Computed values

Q: What does rev-vdW-DF2 give for SnPb$_4$SSe$_4$ [I4mm, tetragonal] (-0.5% uniaxial strain along [100])?
A: The average volume per atom is 28 Å³ per atom.

Task: estimate the DFT (LDA) result for ZrNiGe$_2$Si$_2$ [C2, monoclinic].
Answer: N(E) within ~0.2 eV of E$_F$ 0.505 states/eV per atom

In the lab, Mn2Sb (P4/nmm) shows a volume of 18.17 Å³/atom (diffraction).
Q: What does DFT-PBEsol give for Mn$_2$Sb [P4/nmm, tetragonal] (spins alternating (100) planes)?
A: The average volume per atom is 15 Å³ per atom.

Task: estimate the rVV10 result for TiSiC$_2$ [Cm, monoclinic] (on the lattice of ZrSiC2).
Answer: calculated energy gap 0.8 eV

Q: What does revPBE give for ZrTaC$_2$ [R$\bar{3}$m, rhombohedral]?
A: The N(E) within ~0.2 eV of E$_F$ is 0.286 states/eV per atom and the average Fermi velocity is 7.236 10⁵ m/s.

Q: What does DFT-PBE give for HfSiC$_2$ [P6$_3$mc, hexagonal]?
A: The calculated smallest valence-to-conduction band gap at the same k-point is 1.079 eV.

Q: What does DFT-PBE give for WMoO6 [Pmm2]?
A: The E$_{form}$ is -2.1 eV/atom.

Q: What does DFT (LDA) give for Sc$_2$ZrAs$_2$S$_2$ [Pmmm, orthorhombic] (+1.5% biaxial strain in the (010) plane)?
A: The N(E) within ~0.2 eV of E$_F$ is 0.399 states/eV per atom, the strain energy is 7.493 meV/atom and the mean in-plane stress (negative in compression) is 3.753 GPa.

In the lab, Si (Fd-3m) shows a highest zone-centre phonon of 523 cm⁻¹ (298 K, Raman scattering).
Task: estimate the DFT-PBE result for R8 Si [R$\bar{3}$, rhombohedral] (remark: without LO-TO splitting).
Answer: highest-frequency Γ mode without LO–TO splitting 469 cm-1

Task: estimate the DFT-PBE result for AuCd$_4$ [Ccce, orthorhombic].
Answer: average volume per atom 24 Å³ per atom

Task: estimate the PET-MAD-S 1.6 (machine-learned potential) result for Y$_2$Sc$_2$InN$_5$ [I4/mmm, tetragonal].
Answer: E$_{form}$ -1.6 eV/atom

Task: estimate the MACE-MPA-0 (machine-learned potential) result for Pt2GeSi [Pmc21] (remark: without LO-TO splitting).
Answer: highest-frequency Γ mode without LO–TO splitting 358 cm-1

Q: What does AM05 give for Li$_2$NbBiS$_6$ [R$\bar{3}$, rhombohedral]?
A: The E$_{form}$ is -0.6 eV/atom.

Task: estimate the DFT (LDA) result for Al$_2$GaP$_2$As [P3m1, trigonal] (-1.5% biaxial strain in the (10-10) plane).
Answer: directional harmonic mean hole mass ⟨1/m$_h$*⟩⁻¹ 0.203 m0

Q: What does PW91 give for ordered Na$_{0.75}$Li$_{0.25}$Br [P$\bar{4}$3m, cubic]?
A: The total (electronic + ionic) dielectric constant is 4.

Q: What does DFT-PBE give for ZnHfF$_6$ [Fm$\bar{3}$m, cubic] (-3.6% biaxial strain in the (110) plane)?
A: The average volume per atom is 16 Å³ per atom.

Task: estimate the DFT-PBEsol result for Pb$_2$ZrSnO$_6$ [Amm2, orthorhombic].
Answer: ΔE vs. Pmm2 order -9.527 meV/atom

Task: estimate the HSE06@PBE result for LuYAl2O6 [I-42m].
Answer: calculated energy gap 5.7 eV

Q: What does DFT (LDA) give for Ru$_2$AsSe [Pmm2, orthorhombic]?
A: The average volume per atom is 16 Å³ per atom.

Q: What does DFT (LDA) give for ordered CsCl$_{0.5}$Br$_{0.5}$ [P4/mmm, tetragonal] (+1.2% biaxial strain in the (001) plane)?
A: The lowest zone-centre optic mode frequency (negative when imaginary) is 42.52 cm-1.

Task: estimate the PET-OMAD-S (machine-learned potential) result for SiGe$_{11}$ [P3m1, trigonal].
Answer: E$_{form}$ 0.0 eV/atom

When CaMoO3 (perovskite type, Pnma) at ambient pressure is measured, the density is 5.171 g/cm³ (X-ray cell volume).
Task: estimate the DFT-PBEsol result for cubic perovskite CaMoO3 [Pm-3m] (at 2 GPa).
Answer: unit cell dimension a 3.897 angstrom, ρ 5.165 g/cm^3, ⟨d$_{NN}$⟩ 2.110 angstrom and average nearest-neighbor distance at the 12-coordinate Ca site 2.755 angstrom

Task: estimate the DFT (LDA) result for Cs$_4$P$_3$Cl$_3$ [Cm, monoclinic] (remark: doubtful: it includes the strain energy of another functional's geometry).
Answer: E$_{form}$ -1.2 eV/atom

Q: What does hybrid DFT (HSE06) give for Li$_7$Mn$_4$CoO$_{12}$ [C2, monoclinic] (remark: not the ground state)?
A: The net spin moment is 0.6 μB/atom.

Q: What does DFT-PBE give for K2RuCl3Br3 [R3m] (biaxial ε_∥ = +2%, (0001) plane)?
A: The ε$_{zz}$ (z normal to the (0001) plane) is -1.407 %.

In experiments on GaSb0.75As0.25 (alloy, F-43m), the band gap is 0.68 eV (polycrystal, 300 K, optical).
Task: estimate the PBE+D2 result for ordered GaSb$_{0.75}$As$_{0.25}$ [P3m1, trigonal].
Answer: calculated energy gap 0.0 eV

Task: estimate the DFT-PBE result for RuIrNiSi$_6$ [I4mm, tetragonal].
Answer: ρ 6.518 g/cm^3, ⟨d$_{NN}$⟩ 2.408 angstrom, unit cell dimension a 3.924 angstrom, cell length c 17.23 angstrom and average nearest-neighbor distance at the 8-coordinate Ir site 2.471 angstrom

Task: estimate the DFT-PBE result for HfNiGe [F$\bar{4}$3m, cubic].
Answer: electron effective mass 0.63 m0

Task: estimate the DFT-PBE result for ordered Hf$_{0.5}$Zr$_{0.5}$O$_2$ [Pmmn, orthorhombic] (at 3 GPa).
Answer: electron effective mass 0.90 m0

Measurements on Ti (P63/mmc) find a C13 of 69 GPa (hcp), a C33 of 180.7 GPa (hcp, single crystal, 298 K), a C44 of 46.7 GPa (hcp), a Poisson's ratio of 0.321 (hcp), a longitudinal speed of sound of 6071 m/s and a transverse speed of sound of 3.125 km/s (polycrystal, 295 K).
Task: estimate the DFT-PBE result for alpha-Ti.
Answer: stiffness matrix element C13 79.26 GPa, stiffness matrix element C33 193.2 GPa, stiffness matrix element C44 40.78 GPa, ν$_H$ 0.359, longitudinal acoustic velocity (polycrystalline average) 5.949 km/s and transverse acoustic velocity v$_T$ in polycrystalline form 2.790 km/s

Q: What does DFT-PBE give for SnWO$_5$ [Pm, monoclinic] (-3.6% uniaxial strain along [001])?
A: The first-shell W bond distance (max.) is 2.048 angstrom and the mean ε$_{trans}$ is 0.545 %.

When LuS (Fm-3m) is measured, the volume is 18.82 Å³/atom (diffraction).
Q: What does DFT (r2SCAN) give for rock-salt LuS [Fm-3m]?
A: The average volume per atom is 19 Å³ per atom.